- hexagonal Cd2 Th1 (No. 191): r²SCAN volume per atom 25 Å^3/atom
- monoclinic Cr1 K2 Se4 Zn2 (No. 12): r2SCAN+rVV10 NN Zn–Se separation 2.42 Å, NN Cr–Se separation 2.60 Å, NN K–Se separation 3.30 Å
- orthorhombic Al5 Sr1 Zn2 (No. 71): r²SCAN C44 42.6 GPa, C55 47.3 GPa, C66 45.7 GPa
- monoclinic C$_6$H$_{10}$N$_4$ (No. 14): r2SCAN+rVV10 volume per atom 8 Å^3/atom [lab value: volume 8.27 Å³/atom (163 K, diffraction)]
- orthorhombic C1 Ca1 Fe2 Si1 (No. 63): r²SCAN C11 143 GPa, C12 64.3 GPa, C13 115 GPa, C22 234 GPa, C23 44.1 GPa, C33 226 GPa
- tetragonal Cu1 La2 Pt3 Sn4 (No. 115): r²SCAN optical absorption per unit volume of a small spherical particle in water between 400 and 700 nm 20 μm²/μm³, optical absorption per unit volume of a small spherical particle in water between 700 and 1350 nm 7.9 μm²/μm³
- Mg2Ni3Sn2 (R3m): r²SCAN ΔE$_f$ -0.3 eV/atom
- monoclinic Ag4 Al3 Zn2 (No. 12): r²SCAN incompressibility 98 GPa
- tetragonal Cd1 Ge2 La1 Mg1 (No. 119): r²SCAN plasma frequency ω$_p$ 4.73 eV, Fermi velocity v$_F$ (rms) 6.80 ×10⁵ m/s, electrical resistivity times electron MFP 16.1 ×10⁻¹⁶ Ω m², minimum unscreened plasma frequency 3.64 eV, ħω_p (max) 6.38 eV, ρλ product along the best axis 9.66 ×10⁻¹⁶ Ω m²
- RuCl2F5 (P-1): r2SCAN+rVV10 number of 4d electrons per ruthenium atom in filled states 5.3, occupied Ru 4d band center relative to the Fermi level -5.31 eV, number of 3p electrons per chlorine atom in filled states 4.8, occupied Cl 3p band center relative to the Fermi level -2.49 eV, number of 2p electrons per fluorine atom in filled states 5.4, occupied F 2p band center relative to the Fermi level -4.66 eV
- orthorhombic Ca1 Cu1 La1 S3 (No. 62): r²SCAN number of 5d electrons per lanthanum atom in filled states 1.8, number of 4f electrons per lanthanum atom in filled states 0.2, centroid of the occupied La 4f PDOS (E$_{VBM}$ = 0) -1.65 eV, number of 3d electrons per copper atom in filled states 9.7, centroid of the occupied Cu 3d PDOS (E$_{VBM}$ = 0) -1.73 eV, number of 3p electrons per sulfur atom in filled states 5.0
- rhombohedral Ge1 Se1 Sn4 Te4 (No. 160): HSE06 calculated band gap E$_g$ 0.3 eV